Computed values

formula, space group, system, method, remark, net spin moment [μB/atom], experimental value
hexagonal NiFe, P-6m2, "(11-20) face, 8.6 Å thin film", PBEsol, -, 1.69, -
monoclinic VSnS2Se2, Pm, "isolated sheet, number of layers: 2", PBE+D3(BJ), -, 0.14, -
orthorhombic VTaO4, Cmmm, "(1 0 0) face, 9.8 Å thin film", PBEsol, -, 0.29, -
VO2 (vanadium dioxide), -, "(100) thin film, approximately 9 Å thick", r2SCAN, -, 0.33, -
rhombohedral RhCo, R-3m, "(11-20) face, 5.3 Å thin film", PBE, -, 1.48, -
orthorhombic IrCo2Al, Immm, "(0 1 0) face, 8.2 Å thin film", PBE, -, 0.83, -
monoclinic CoCu3, C2/c, "(0 0 1) face, 7.0 Å thin film", PBEsol, -, 0.39, -
fcc cobalt, -, "(0 0 1) face, 8.7 Å thin film", PBEsol, -, 1.69, -
VSnS4, C2/m, -, r²SCAN+rVV10, -, 0.17, -
L12 Fe3Pt, Pm-3m, "(1 1 1) face, 8.5 Å thin film", PBE, -, 2.13, -
monoclinic Fe3Pt6Ni2Ag, C2/m, -, WC, -, 1.14, -
tetragonal NaFeAs (sodium iron arsenide), P4/nmm, "(1 0 0) face, 3.9 Å thin film", PBE, -, 0.78, -
orthorhombic Cu2SeSO8, Amm2, -, PBEsol, -, 0.17, -
cubic Cs2MoTlF6, Fm-3m, "(1 1 0) face, 13.5 Å thin film", r²SCAN+D3(BJ), -, 0.30, -
cubic FeAl (iron monoaluminide), Pm-3m, "(1 1 0) face, 8.1 Å thin film", PBE+rVV10L, -, 0.70, -
cubic SrEuTi2O6, Fm-3m, -, SCAN, -, 0.70, -
beta-iron monoboride, Pnma, -, PW91, -, 0.57, "net moment 0.55 μB/atom (from magnetic isotherms, on a polycrystal)"
orthorhombic Cu2MnGeS4, Pmn21, -, PBE, -, 0.62, -
D019 WCo3, P63/mmc, "(0001) surface, 8.1 Å film", PBEsol, -, 0.32, -
Ba2CaOsO6, Fm-3m, -, PBE, -, 0.20, -
cubic RuCoNiAl, F-43m, -, PBEsol, -, 0.49, -
Sc2FeCoO6, R3, -, PBEsol+U, -, 0.70, -
orthorhombic HfTa2TiO8, Cmm2, -, PBE, -, 0.16, -
orthorhombic WVO4, Cmmm, "(1 0 0) face, 6.6 Å thin film", PBEsol, not the ground state, 0.20, -
cubic VPtSi, F-43m, "(1 1 0) face, 10.2 Å thin film", PBEsol, doubtful, 0.18, -
SbTiO3, R3m, "(11-20) surface, 5.6 Å film", PBEsol, -, 0.20, -
tetragonal VMoO5 (vanadyl molybdate), P4/n, "isolated sheet, 1 ML", rVV10, -, 0.14, -
Fe3Ni2, -, "(001) film, about 13 Å thick ({100} on the underlying tetragonal axes)", LDA, -, 1.71, -
Ti3WTe6S2, -, isolated sheet, r2SCAN, -, 0.15, -
α-Sr2VO4, I4/mmm, "(001) surface, 18.8 Å film", r2SCAN, -, 0.14, -
hexagonal CoAl (cobalt aluminide), P63/mmc, "(10-10) face, 7.0 Å thin film", PBEsol, "doubtful: the cells may differ in a second way, such as a distortion that only some of them made, so their differences needn't come from the stated change", 0.25, -
cubic Rb2OsBr6, Fm-3m, "(1 1 1) face, 11.9 Å thin film", r2SCAN, -, 0.22, -